When In₂Mg₂O₅ (P6₃/mmc, #194) is calculated with PET-MAD-S 1.6 (machine-learned potential), the volume is 13 Å³ per atom.
We ran PBE+D3(BJ) on NbW3S4Se4 (Pm) (-1.5% uniaxial strain along [010]) and found that its calculated band gap is 0.0 eV.
We ran GGA-PBEsol on GdLaRu4Si4 (Cmmm) and found that its formation energy is -0.9 eV per atom.
When Co₂FeMnNi₄ (Pmm2, #25) ((010)-plane biaxial strain: +0.5%) is calculated with MEAM (force field), the energy relative to the unstrained cell is 0.374 meV/atom and the mean in-plane stress, positive in tension is 1.048 GPa.
When wurtzite aluminum nitride (P6₃mc, #186) (ε_[0001] = +1%, uniaxial) is calculated with GGA-PBEsol, the lowest optical phonon at the zone centre (negative if imaginary) is 231.9 cm⁻¹, the mean electronic relative permittivity is 4.597, the long-wavelength refractive index (mean over directions) is 2.144 and the birefringence (extraordinary less ordinary index) is 0.057. In the lab, unstrained AlN (P63mc) shows an electronic permittivity of 4.6 and a refractive index of 2.15 (infrared).
We ran PBE0@PBE on AsClO₄Y₄ (P2/m, #10) and found that its calculated band gap is 2.5 eV.
When ordered Hg₀.₅Zn₀.₅S₀.₈₇₅Se₀.₁₂₅ (P3m1, #156) is calculated with PET-OMat-S (machine-learned potential), the volume is 24 Å³ per atom.
When La₄Rh₃ (I4̄3d, #220) ((110)-plane biaxial strain: +1%) is calculated with MACE-MPA-0 (machine-learned potential), the volume is 26 Å³ per atom. Measurements on unstrained La4Rh3 (I-43d) find a volume of 25.70 Å³/atom (diffraction).
When anatase TiO2 (I41/amd) is calculated with SevenNet-l3i5 (machine-learned potential), the volume is 12 Å³ per atom. In the lab, it shows a volume of 11.36 Å³/atom (diffraction).
When rock salt lanthanum arsenide (ε_[110] = +0.5%, uniaxial) is calculated with GGA-PBEsol, the energy relative to the unstrained cell is 0.182 meV/atom and the uniaxial stress, positive in tension is 0.433 GPa.
We ran GGA-PBEsol on Ag₃AuCu₂Sn₂ (Pm, #6) ((010)-plane biaxial strain: -1.5%) and found that its calculated band gap is 0.0 eV.
When magnesium acetylide (MgC₂) (I4/mmm, #139) is calculated with HSE06@PBE, the calculated band gap is 2.9 eV.
When BaHfMgO₆Zr (I4̄, #82) is calculated with mBJ, the calculated band gap is 5.0 eV.
We ran GFN1-xTB (tight binding) on Co4GeSi3 (R3) (-2.25% biaxial strain in the (0001) plane) and found that its volume is 11 Å³ per atom.
When GePb₂ (I4̄m2, #119) is calculated with LDA, the bulk modulus is 42 GPa.
We ran Stillinger-Weber (force field) on a 2D form of ordered W₀.₅Mo₀.₅Se₂ (+1% equibiaxial in-plane strain) and found that its energy relative to the unstrained cell is 2.919 meV/atom and its mean in-plane stress, positive in tension is 1.424 N/m.
We ran GGA-PBEsol on zinc-blende HgSe (F-43m) (-1.2% biaxial strain in the (111) plane) and found that its lowest optical phonon at the zone centre (negative if imaginary) is 129.0 cm⁻¹.
When CoCrMn₂ (Pmm2, #25) is calculated with PET-OMat-S (machine-learned potential), the bulk modulus is 228 GPa.
When ordered W₀.₂₅Mo₀.₇₅Se₀.₂₅Te₁.₇₅ (P3m1, #156) ((0001)-plane biaxial strain: -0.75%) is calculated with r2SCAN+rVV10, the lattice constant a is 3.482 Å, the lattice constant c is 28.25 Å, the density is 8.084 g/cm³, the mean distance to the nearest neighbour is 2.686 Å, the shortest distance from Te to its first shell of neighbours is 2.709 Å and the longest distance from Te to its first shell of neighbours is 2.720 Å.
We ran GGA-PBEsol on WMoN2 (P3m1) and found that its volume is 10 Å³ per atom.
We ran GGA-PBE on MnSiN2 (Pna21) (+3% shear strain between [100] and [001]) and found that its mean distance to the nearest neighbour is 1.835 Å, its shortest distance from Mn to its first shell of neighbours is 2.072 Å and its longest distance from Mn to its first shell of neighbours is 2.117 Å.
We ran r2SCAN+D3(BJ)-ATM on As₂In₄NP (P1, #1) (P1 site ordering, fraction of unlike pairs = 50%) (remark: doubtful: it includes the strain energy of another functional's geometry) and found that its energy relative to the Cm order with 46% unlike pairs is -9.610 meV/atom.
When Cd₂S₃Sn (P3̄m1, #164) is calculated with r²SCAN, the volume is 22 Å³ per atom.
When Br₂Li₄Se₂Sr (P4/mmm, #123) is calculated with PET-MAD-S 1.6 (machine-learned potential), the lowest optical phonon at the zone centre (negative if imaginary) is 30.54 cm⁻¹.